DFT results

trigonal In2Sc3YN6 in #156, +3% isotropic strain within the (10-10) plane by r2SCAN (remark: without LO-TO splitting) → highest zone-center phonon frequency 611 cm-1
WC-type MoP, [11-20]–[1-100] shear strain: +0.75% by r2SCAN (remark: without LO-TO splitting) → highest zone-center phonon frequency 410 cm-1; vs experiment: unstrained MoP (P-6m2): highest zone-centre phonon = 409 cm⁻¹ (single crystal, Raman at room temperature)
Hf3Al2B4 in R32, -0.8% uniaxial strain along [1-100] by r2SCAN (remark: without LO-TO splitting) → highest zone-center phonon frequency 759 cm-1
tetragonal NbTl2RbSe4 in #121 by PBEsol (remark: without LO-TO splitting) → highest zone-center phonon frequency 313 cm-1
ZrMoN in P4/nmm by HSE06 (remark: without LO-TO splitting) → highest zone-center phonon frequency 565 cm-1
K2Li2TiTe4 in C222 by PET-OMat-S+D3(BJ) (machine-learned potential) (remark: without LO-TO splitting) → highest zone-center phonon frequency 403 cm-1
orthorhombic NiAsS in #31 by SevenNet-l3i5 (machine-learned potential) (remark: without LO-TO splitting) → highest zone-center phonon frequency 302 cm-1
cubic ZnSr2Mg in #225 by PBEsol (remark: without LO-TO splitting) → highest zone-center phonon frequency 175 cm-1
Ag2TeBr6 in R-3 by HSE06+D3(BJ) (remark: without LO-TO splitting) → highest zone-center phonon frequency 186 cm-1
rhombohedral GaV2C in #160 by PET-OMat-S (machine-learned potential) (remark: without LO-TO splitting) → highest zone-center phonon frequency 691 cm-1
GeSi3 in P-4m2, -1.5% biaxial strain in the (001) plane by PBEsol (remark: without LO-TO splitting) → highest zone-center phonon frequency 495 cm-1; vs experiment: Si0.75Ge0.25 (diamond-type random alloy, Fd-3m): highest zone-centre phonon = 502 cm⁻¹ (film, 300 K, Raman scattering)
tetragonal Ni2PtPdGeSi in #99, -1.6% [110] uniaxial strain by PBEsol (remark: without LO-TO splitting) → highest zone-center phonon frequency 417 cm-1
rhombohedral InNaLi2Cl6 in #146 by PBEsol (remark: without LO-TO splitting) → highest zone-center phonon frequency 287 cm-1
hexagonal VRbI3 in #194, in the CsVI3 lattice by B3LYP (remark: without LO-TO splitting) → highest zone-center phonon frequency 206 cm-1
rhombohedral In5NP4 in #160, +1.5% [0001] uniaxial strain by SevenNet-0 (machine-learned potential) (remark: without LO-TO splitting) → highest zone-center phonon frequency 439 cm-1
orthorhombic ThMg2S4 in #65 by PBEsol (remark: without LO-TO splitting) → highest zone-center phonon frequency 308 cm-1
orthorhombic Na3HF2 in #71 by PBEsol (remark: without LO-TO splitting) → highest zone-center phonon frequency 794 cm-1
tetragonal Ga5IrLa in #123, in the LaCoGa5 lattice by r2SCAN (remark: without LO-TO splitting) → highest zone-center phonon frequency 244 cm-1
rhombohedral SrCs2S2O8 in #166 by PBEsol (remark: without LO-TO splitting) → highest zone-center phonon frequency 1140 cm-1
orthorhombic HgGe2Sn2Te5 in #44 by PBEsol (remark: without LO-TO splitting) → highest zone-center phonon frequency 135 cm-1
Ag3SbO4 in P-43n, +2% uniaxial strain along [110] by PBEsol (remark: without LO-TO splitting) → highest zone-center phonon frequency 630 cm-1
L21 AlCo2Nb by PBEsol (remark: without LO-TO splitting) → highest zone-center phonon frequency 323 cm-1
Y4Te3S4 in C2/m, +2.4% shear strain between [100] and [010] by PBEsol (remark: without LO-TO splitting) → highest zone-center phonon frequency 322 cm-1
tetragonal Sr3CaS4 in #123 by r2SCAN+D3(BJ)-ATM (remark: without LO-TO splitting) → highest zone-center phonon frequency 287 cm-1
CaAuBi in P63mc, on the lattice of CaAuSb by PBEsol (remark: without LO-TO splitting) → highest zone-center phonon frequency 215 cm-1
cubic Si in #206, +0.5% isotropic strain within the (110) plane by r2SCAN (remark: without LO-TO splitting) → highest zone-center phonon frequency 452 cm-1; vs experiment: unstrained Si (Fd-3m): highest zone-centre phonon = 520 cm⁻¹ (Raman scattering)
rhombohedral SnAg2TeO6 in #146 by r2SCAN (remark: without LO-TO splitting) → highest zone-center phonon frequency 646 cm-1
trigonal B2NP in #156 by LDA (remark: without LO-TO splitting) → highest zone-center phonon frequency 981 cm-1
tetragonal Zn2CuPd in #123 by PET-OMAD-S (machine-learned potential) (remark: without LO-TO splitting) → highest zone-center phonon frequency 223 cm-1
CuAl2-type FeGe2, under 9 GPa by r2SCAN (remark: without LO-TO splitting) → highest zone-center phonon frequency 357 cm-1
orthorhombic Ga2InSb3 in #44 by PBEsol (remark: without LO-TO splitting) → highest zone-center phonon frequency 213 cm-1
WNi in Pmma by r2SCAN (remark: without LO-TO splitting) → highest zone-center phonon frequency 251 cm-1